Computed values

Al1 As3 Ga2 (space group C2221) was studied in GGA-PBEsol (remark: doubtful: it relaxed to a cell whose proportions differ from the given one's by over 8%), where its calculated largest gap near E_F equals 0.889 eV and its calculated highest occupied to lowest unoccupied eigenvalue gap equals 0.889 eV.
Within GW (G0W0@r2SCAN), iron replacing silicon (FeSi) (site 2 of 2) in 4H-SiC (substituted fraction x = 1/16) (remark: doubtful) is found to have a calculated largest gap near E_F of 1.180 eV. Experimentally, undoped SiC (4H, P63mc) has a band gap of 3.3 eV.
Within HSE, cadmium replacing lanthanum (CdLa) in rhombohedral perovskite LaGaO3 (substituted fraction x = 1/8) is found to have a calculated largest gap near E_F of 4.834 eV, a calculated highest occupied to lowest unoccupied eigenvalue gap of 0.000 eV and a highest spin moment of any atom of 0.079 Bohr magnetons. When undoped LaGaO3 (orthorhombic perovskite, Pnma) is measured, the band gap is 4.4 eV.
Within HSE, Au1 Cl1 O1 (space group R-3) is found to have a calculated largest gap near E_F of 2.353 eV and a calculated highest occupied to lowest unoccupied eigenvalue gap of 2.353 eV.
Zr substituting for Sc (site 3 of 4) in Sc3GaN4 (space group Pmmm) (8.33% Zr) was studied in OFR2, where its calculated largest gap near E_F equals 0.461 eV and its calculated highest occupied to lowest unoccupied eigenvalue gap equals 0.000 eV.
Cs4 In2 S5 (space group P-1) was studied in HSE, where its calculated largest gap near E_F equals 3.287 eV and its calculated highest occupied to lowest unoccupied eigenvalue gap equals 3.287 eV.
Molybdenum replacing aluminum (MoAl) in Al1 O4 W1 (space group C2/m) (substituted fraction x = 1/8) was studied in HSE (remark: doubtful: the cells may differ in a second way, such as a distortion that only some of them made, so their differences needn't come from the stated change), where its calculated largest gap near E_F equals 1.167 eV and its calculated highest occupied to lowest unoccupied eigenvalue gap equals 1.167 eV.
Within r2SCAN0, palladium replacing mercury (PdHg) in cinnabar (HgS) (substituted fraction x = 1/12) is found to have a calculated largest gap near E_F of 2.172 eV and a calculated highest occupied to lowest unoccupied eigenvalue gap of 2.172 eV. As measured, undoped HgS (P3221) has a band gap of 2.0 eV.
Within HSE, lead replacing copper (PbCu) in Cu1 Hg2 In1 S4 (space group Pmn21) (substituted fraction x = 1/4) is found to have a calculated largest gap near E_F of 0.935 eV and a calculated highest occupied to lowest unoccupied eigenvalue gap of 0.000 eV.
Within DD-r2SCANH, the neutral strontium vacancy (VSr) in Ba1 Cl1 N1 Sr1 (space group R3m) (periodic cell with 28 atoms) (remark: doubtful) is found to have a calculated largest gap near E_F of 1.354 eV.
Bromine replacing chlorine (BrCl) in Cl6 Cs2 Mg1 Mn1 (space group I4/mmm) (substituted fraction x = 1/18) was studied in HSE, where its calculated largest gap near E_F equals 4.561 eV, its calculated highest occupied to lowest unoccupied eigenvalue gap equals 4.561 eV, its total magnetization of the cell equals 15 Bohr magnetons and its highest spin moment of any atom equals 4.650 Bohr magnetons.
Sn8Ge2S9Se (space group P1) was studied in HSE (remark: doubtful: the k-points may have missed a band edge, or a crossing of bands), where its calculated largest gap near E_F equals 0.215 eV and its calculated highest occupied to lowest unoccupied eigenvalue gap equals 0.215 eV.